{"compound": "15R-silicon carbide", "system": "-0.8% uniaxial strain parallel to [1-100]", "method": "HSE06", "calculated minimum direct band gap [eV]": 4.301, "expt.": "unstrained SiC (cubic, F-43m): smallest direct gap 6.0 eV (300 K)"}
{"compound": "RuCuAl4", "space_group": "C2/m, #12", "system": "-1.5% uniaxial strain parallel to [100]", "method": "PBEsol", "density of states N(E) averaged over approximately E_F ± 0.2 eV [states/eV per atom]": 0.217, "ΔE vs. the undeformed cell [meV per atom]": 2.345, "uniaxial stress (+ tensile, − compressive) [GPa]": -3.278}
{"compound": "C6H9N3S2", "space_group": "P21", "method": "HSE06+D3(BJ)", "calculated band gap [eV]": 2.65}
{"compound": "Ta3Nb2Fe", "space_group": "Cmmm, #65", "system": "spin polarization neglected", "method": "HISS", "remark": "doubtful: it includes the strain energy of another functional's geometry", "energy relative to the ferromagnetically initialized state [meV per Fe atom]": 689.9}
{"compound": "Ag2PdSn", "space_group": "P21/m, #11", "method": "r2SCAN", "shortest Pd–neighbor distance in the first coordination shell [angstrom]": 2.777, "longest Pd bond length in the first coordination shell [angstrom]": 3.061}
{"compound": "Pd2CoSn4", "space_group": "C2/m, #12", "system": "biaxial ε_∥ = +3%, (001) plane", "method": "PBEsol", "volume per atom [A^3/atom]": 19.8}
{"compound": "Lu6ZnAl5", "space_group": "Cmmm, #65", "method": "r2SCAN", "E_form [eV per atom]": -0.42}
{"compound": "K4CuAgSbBi", "space_group": "Cm, #8", "system": "+0.5% uniaxial strain parallel to [001]", "method": "ωB97X", "calculated minimum direct band gap [eV]": 5.609}
{"compound": "KP6", "space_group": "Pm-3m", "method": "PBEsol", "volume per atom [A^3/atom]": 28.6}
{"compound": "InNbO4 (indium niobate)", "space_group": "P2/c, #13", "system": "biaxial ε_∥ = +2%, (001) plane", "method": "HSE06", "longest O bond length in the first coordination shell [angstrom]": 2.170, "lattice strain perpendicular to the (001) planes [%]": -1.779}
{"compound": "TiNbO4", "space_group": "I-4m2, #119", "method": "PBEsol", "density of states N(E) averaged over approximately E_F ± 0.2 eV [states/eV per atom]": 0.617, "spin polarization around the Fermi energy [%]": 55.17, "maximum local spin moment [μ_B]": 0.407}
{"compound": "ZnFe2Se4", "space_group": "C2/m, #12", "method": "PBEsol+SOC", "density of states N(E) averaged over approximately E_F ± 0.2 eV [states/eV per atom]": 0.537, "maximum local spin moment [μ_B]": 1.002, "maximum absolute local orbital moment [μ_B]": 0.033}
{"compound": "LiO2I", "space_group": "P42/ncm, #138", "method": "BEEF-vdW", "lowest zone-center optical phonon frequency (negative if imaginary) [cm-1]": -136.2}
{"compound": "Ni2CoAl3", "space_group": "P3m1, #156", "method": "PBEsol", "elastic constant C13 [GPa]": 76.59, "elastic constant C33 [GPa]": 319.5, "elastic constant C44 [GPa]": 68.77, "maximum local spin moment [μ_B]": 1.285, "Poisson's ratio (Hill)": 0.298, "aggregate compressional wave velocity V_P [km s⁻¹]": 6.408}
{"compound": "Hf5MnRh4", "space_group": "P4/mmm, #123", "method": "r²SCAN+rVV10", "calculated band gap [eV]": 0.00}
{"compound": "B2Al4P3Sb3", "space_group": "P-4m2, #115", "method": "PBEsol", "volume per atom [A^3/atom]": 20.9}
{"compound": "Ta2MnCuPt12", "space_group": "I4/mmm, #139", "method": "PBEsol", "length of lattice vector a [angstrom]": 5.545, "c-axis length [angstrom]": 15.49, "density [g/cm³]": 19.67, "average nearest-neighbour interatomic distance [angstrom]": 2.741, "shortest Cu–neighbor distance in the first coordination shell [angstrom]": 2.757, "longest Cu bond length in the first coordination shell [angstrom]": 2.773}
{"compound": "CBr3F (tribromofluoromethane)", "space_group": "Pnma, #62", "system": "at 6 GPa", "method": "LDA", "reciprocal of the direction-averaged inverse hole effective mass [m_0]": 1.108}
{"compound": "Ti4Mn3Fe", "space_group": "I4/mmm, #139", "system": "-1.6% uniaxial strain parallel to [001]", "method": "r2SCAN", "length of lattice vector a [angstrom]": 4.200, "c-axis length [angstrom]": 23.26, "density [g/cm³]": 6.671, "average nearest-neighbour interatomic distance [angstrom]": 2.549, "shortest Ti–neighbor distance in the first coordination shell [angstrom]": 2.546, "longest Ti bond length in the first coordination shell [angstrom]": 2.564}
{"compound": "MgCl2 (magnesium dichloride)", "system": "sheet", "method": "r2SCAN", "lowest zone-center optical phonon frequency (negative if imaginary) [cm-1]": 156.7}
{"compound": "CSe2 (carbon diselenide)", "space_group": "P42/mnm, #136", "system": "at 3 GPa", "method": "HSE06+D3", "length of lattice vector a [angstrom]": 5.095, "c-axis length [angstrom]": 5.725, "density [g/cm³]": 3.798, "average nearest-neighbour interatomic distance [angstrom]": 1.680, "shortest Se–neighbor distance in the first coordination shell [angstrom]": 1.680, "longest Se bond length in the first coordination shell [angstrom]": 1.680}
{"compound": "H6VO3F3", "space_group": "R3m, #160", "method": "PBEsol", "density [g/cm³]": 2.201, "average nearest-neighbour interatomic distance [angstrom]": 1.202}
{"compound": "bromoform (CHBr3)", "space_group": "P63, #173", "system": "at 4.5 GPa", "method": "r²SCAN+D3(BJ)", "volume per atom [A^3/atom]": 19.0}
{"compound": "Mg2Cd4Se2S3Te", "space_group": "Cm", "system": "+3.6% shear strain between [100] and [010]", "method": "GW (G0W0@r²SCAN)", "calculated band gap [eV]": 2.18}
{"compound": "Mg2AsN3", "space_group": "Cmc21, #36", "method": "r2SCAN", "strong optical absorption onset E_onset at 10 μm⁻¹ [eV]": 4.606, "reflectance at 589 nm [%]": 13.89, "refractive index n (λ = 589 nm)": 2.188, "extinction coefficient at 589 nm": 0.000, "refractive index n (λ = 193 nm)": 2.596, "extinction coefficient at 193 nm": 0.852}
{"compound": "GaSeCl", "space_group": "Pmmn, #59", "method": "r²SCAN+D3(BJ)", "median energy of optical excitations [eV]": 5.480}
{"compound": "CdGa7", "space_group": "Fm-3m", "method": "MACE-MPA-0 (machine-learned potential)", "volume per atom [A^3/atom]": 19.6}
{"compound": "BaScAgSe3", "space_group": "P21/m", "system": "-0.8% biaxial strain in the (001) plane", "method": "TASK", "calculated minimum direct band gap [eV]": 1.547}
{"compound": "Ga2Te5 (digallium pentatelluride)", "space_group": "I4/m, #87", "system": "+2% uniaxial strain parallel to [100]", "method": "MS-PBEl", "calculated minimum direct band gap [eV]": 1.269, "expt.": "Ga2Te5 (I4/m): smallest direct gap 1.36 eV (film, optical absorption corrected for scattering)"}
{"compound": "MgSiB4", "space_group": "Cmmm, #65", "method": "HSE06", "remark": "doubtful: it includes the strain energy of another functional's geometry", "relative energy vs. P6/mmm ordering [meV per atom]": -10.06}
{"compound": "MnRu4Pb3", "space_group": "I4/mmm, #139", "method": "vdW-DF-C09", "remark": "doubtful: it includes the strain energy of another functional's geometry", "E_form [eV per atom]": 0.51}
{"compound": "Sr3Y2MoO9", "space_group": "P-3m1, #164", "system": "lattice parameters set to Ba3Y2MoO9 values", "method": "revTPSS", "average electron effective mass [m_0]": 0.80}